According to DFT (r2SCAN), CsK2Ag3Sb2 (space group R-3m) has a density of 4.921 g/cm^3, a mean nearest-neighbor separation of 3.109 Å, a cell parameter a of 6.272 Å, a lattice parameter c of 23.12 Å and an average nearest-neighbor distance at the 18-coordinate Cs site of 4.128 Å.
In experiments on unstrained Ba1 F6 Si1 (R-3m), the volume is 13.08 Å³/atom (diffraction). At the HISS level, Ba1 F6 Si1 (space group R-3m) (+1% uniaxial strain along [0001]) shows a volume of 13.2 A^3/atom.
At the SevenNet-l3i5 (machine-learned potential) level, As6 Hf4 Pb1 Sn1 (space group I-42m) shows a softest optical mode frequency at q = 0 (negative if unstable) of 23.12 cm^-1.
At the DFT (r2SCAN) level, Al3 As3 Bi1 Ga1 (space group R3m) shows a m_h* (harmonic average over directions) of 0.159 mₑ.
At the PET-MAD-S 1.6 (machine-learned potential) level, F6 Tl1 V1 (space group R-3m) (on the lattice of TlTaF6) (remark: without LO-TO splitting) shows a highest Γ-point phonon frequency of 653 cm^-1.
According to DFT (r2SCAN), Si6 Ta1 Zr2 (space group C222) has an e-ph coupling constant of 0.306 and a mean free path of electrons at room temperature of 12.37 nm.
At the DFT (PBEsol) level, Cu2 Lu2 S3 Se3 Sr2 (space group Cm) (+1.5% uniaxial strain along [010]) (remark: doubtful) shows an average ε_∞ of 7.481 and an isotropically averaged refractive index n(λ → ∞) of 2.735.
According to hybrid DFT (HSE06), In1 Pd7 (space group I4/mmm) has a volume of 15.4 A^3/atom.
According to DFT (PBEsol), Al1 Ru1 (space group P4/mmm) (remark: doubtful: two programs disagree under PBEsol) has a n(589 nm) of 1.556 and a n(193 nm) of 2.803.
At the HSE06+BSE level, Be1 Cd1 Se2 (space group P-4m2) (on the lattice of BeZnSe2) shows a refractive index at 589 nm including excitonic effects of 2.779.
According to hybrid DFT (HSE06), C2 Mn1 N2 S1 Se1 (space group Cm) (remark: not the ground state) has a calculated VBM–CBM gap of 2.89 eV.
At the SG4 level, Ge1 O5 Sb2 (space group Cmc2₁) shows an average electron effective mass of 0.56 mₑ.
At the MS-B86bl level, Al3 Cd5 (space group P4/mmm) shows a calculated VBM–CBM gap of 0.00 eV.
According to hybrid DFT (HSE06), O12 W1 Y6 (space group R-3) (+3% biaxial strain in the (11-20) plane) has a calculated VBM–CBM gap of 4.64 eV.
At the r²SCAN+D3(BJ) level, Cs3RbSr2Ca2As4 (space group Fmm2) shows a calculated VBM–CBM gap of 1.59 eV.
According to HISS+SOC, TaAu5 (space group C2/m) (at 6 GPa) has a calculated VBM–CBM gap of 0.00 eV.